When TlInVO4 (P-3m1) is calculated with PBE+U, the largest local spin magnetic moment μ_spin is 0.000 Bohr magnetons.
When Ga6PAs2Sb3 (Pm) is calculated with PBEsol, the mass per unit volume is 5.327 g cm⁻³, the mean NN distance is 2.472 Å, the a-axis length is 7.170 Å, the lattice constant b is 4.139 Å, the cell parameter along the c axis is 10.13 Å and the conventional-cell β is 90.02 degrees.
We ran PBE+U on Co5Gd (#191) (remark: not the ground state) and found that its calculated energy gap is 0.00 eV.
When CrTaN2 (#187) (at p = 6 GPa) is calculated with AM05, the net magnetization is 0.17 μ_B/atom.
When TaBiP2Cl2 (#187) is calculated with SCAN, the density of electronic states g(E) within roughly 0.2 eV on either side of the Fermi level is 0.523 states/eV per atom.
When HfS2 (#29) is calculated with HSE06, the calculated minimum direct band gap is 2.341 eV.
We ran PET-OMat-S (machine-learned potential) on In4Pd (#12) (remark: without LO-TO splitting) and found that its ω_max(Γ) is 158 cm⁻¹.
When PbCsF3 (#140) is calculated with SevenNet-0 (machine-learned potential), the average volume per atom is 23.1 Å³ per atom. When PbCsF3 (Pm-3m) is measured, the volume is 22.12 Å³/atom (diffraction).